Formula & Symmetry & System & Functional & Remark & Result & measured \\
\hline
NbRh$_{3}$ & Pm$\bar{3}$m & - & PET-MAD-S 1.6 (machine-learned potential) & - & longitudinal sound speed in the polycrystalline material 6.023 km/s; transverse sound velocity v$_{t}$ of the polycrystalline aggregate 3.416 km/s; Debye temperature (elastic) 464.2 K & - \\
NaTl-type NaIn & - & (001)-plane biaxial strain: -1.2% & r2SCAN & - & volume per atom 24.3 Å^3/atom & unstrained NaIn (Fd-3m): volume 24.63 Å³/atom (diffraction) \\
TiTaRe$_{2}$ & P4mm & - & PBEsol & - & density 16.21 g/cc; avg. NN distance r$_{NN}$ 2.699 Å; lattice constant a 3.119 Å; c lattice constant 6.329 Å; avg. 1NN shell distance (Re site) 2.818 Å & - \\
TiPtAl$_{2}$ & P3m1 & - & r2SCAN & - & E$_{f}$ -0.45 eV atom⁻¹ & - \\
CdHgS$_{2}$ & Cm & - & PBEsol & - & volume per atom 25.2 Å^3/atom & - \\
C54 TiSi$_{2}$ & Fddd & (001)-plane biaxial strain: +2% & PBEsol & - & lattice constant a 4.857 Å; cell length b 8.345 Å; c lattice constant 8.457 Å; density 4.032 g/cc; avg. NN distance r$_{NN}$ 2.530 Å; minimum first-shell coordination distance d$_{min}$ of Si 2.525 Å & TiSi2 (Fddd): a = 4.8, b = 8.268, c = 8.552 Å (diffraction, on the paper's own axes); unstrained TiSi2 (Fddd): density 4.043 g/cm³ \\
TaNbC & P3m1 & superlattice, 1/1 stacking & PBEsol & - & c-axis unscreened plasma energy 3.170 eV; ρ$_{0λ}$ averaged over transport directions 26.16 10⁻¹⁶ Ω m²; ρλ perpendicular to the c-axis 27.00 10⁻¹⁶ Ω m²; ρλ along the c-axis 24.64 10⁻¹⁶ Ω m²; Poisson's ratio from the Hill-averaged bulk and shear moduli 0.288; longitudinal sound speed in the polycrystalline material 6.041 km/s & - \\
delafossite CuGaO$_{2}$ & - & (0001)-plane biaxial strain: +2% & GW (G0W0 from PBE) & - & theoretical bandgap energy 2.06 eV & unstrained CuGaO2 (R-3m): band gap 2.55 eV (powder, optical absorption) \\
HfRu & Pm$\bar{3}$m & at the lattice parameters of TiRu & PBEsol & - & intrinsic resistivity at 300 K 3.5 μΩ·cm & - \\
ZrHfC & R3m & - & PBEsol & - & intrinsic resistivity at 300 K 22.3 μΩ·cm & - \\
ScAlN$_{2}$ & P$\bar{4}$m2 & - & PBEsol & - & softest optical mode frequency at q = 0 (negative if unstable) 269.7 cm-1 & - \\
w-InN & - & pressurized to 1.5 GPa & PET-OMAD-S (machine-learned potential) & without LO-TO splitting & ω$_{max}$(Γ) 564 cm-1 & InN (F-43m): highest zone-centre phonon 457 cm⁻¹ (film, Raman scattering) \\